First-principles data

Calculations on Hf₄Sr₃BaO₁₂ (No. 123) (fixed BaSr₃Ti₄O₁₂ cell) with PBEsol (remark: without LO-TO splitting) yield a highest-frequency Γ mode without LO–TO splitting of 1015 cm^-1. With PBEsol0, we obtain for SnCd₂GeAs₄ (No. 82) a volume of 25.9 Å³ per atom. With PBEsol, we obtain for In₂Fe₂LaB (No. 123) a C33 of 185.0 GPa, a C44 of 89.06 GPa, a Poisson's ratio (Hill) of 0.223, a longitudinal wave speed cL in a polycrystal of 5.406 km s⁻¹, a polycrystalline shear wave velocity of 3.227 km s⁻¹ and a Debye temperature derived from elastic moduli of 415.9 K. Calculations on alpha-cristobalite SiO2 (P41212) (-1% biaxial strain in the (100) plane) with PET-OMat-S (machine-learned potential) yield a volume of 15.0 Å³ per atom. In experiments on unstrained SiO2 (P41212), the volume is 14.40 Å³/atom (338 K, diffraction). Calculations on TiIr2 (Cmmm) with LDA yield a volume of 14.1 Å³ per atom. Calculations on CaBa₂S₃ (No. 71) with PBEsol yield a formation enthalpy of -2.13 eV per atom. With r2SCAN, we obtain for SiC (P42/mnm) (-1.6% biaxial strain in the (001) plane) a strain energy of 8.681 meV/atom and a ⟨σ∥⟩ (tension positive) of -8.134 GPa. Calculations on K2GeH6 (Fm-3m) with PBEsol yield a harmonic average of the effective mass of holes over crystal directions of 0.788 m0, a Voigt–Reuss–Hill shear modulus of 11.57 GPa, an aggregate Young's modulus Y (VRH) of 28.98 GPa, a C11 of 32.84 GPa and a C12 of 12.87 GPa. Calculations on TiAg₂BaF₈ (No. 10) (ε_biax = -0.75% in the (100) plane) with PBEsol yield a calculated band gap of 1.87 eV. With PBEsol, we obtain for Al₂Ni₃Si (No. 123) a bulk modulus K of 184 GPa. With r2SCAN, we obtain for CrB-type YGe (No. 63) (+1.2% shear deformation between [010] and [100]) a lowest zone-centre optic mode frequency (negative when imaginary) of 108.9 cm^-1. Calculations on CsSc2F7 (Cmmm) with HSE06+BSE yield an electron–hole binding energy of the lowest direct excitonic state of 2.113 eV, an energy of the lowest optically active exciton of 6.266 eV and a BSE refractive index at 589 nm of 1.659. With AM05, we obtain for CaLa3 (P-6m2) (remark: doubtful) an average Fermi velocity of 1.929 10⁵ m/s. With TM, we obtain for CuIr (No. 129) a volume of 12.8 Å³ per atom. With PBEsol, we obtain for InTl₂Sc₃Te₆ (No. 12) a volume of 29.8 Å³ per atom. With PBEsol, we obtain for Na₅BrI₄ (No. 139) a conduction-band effective mass of 0.27 m0.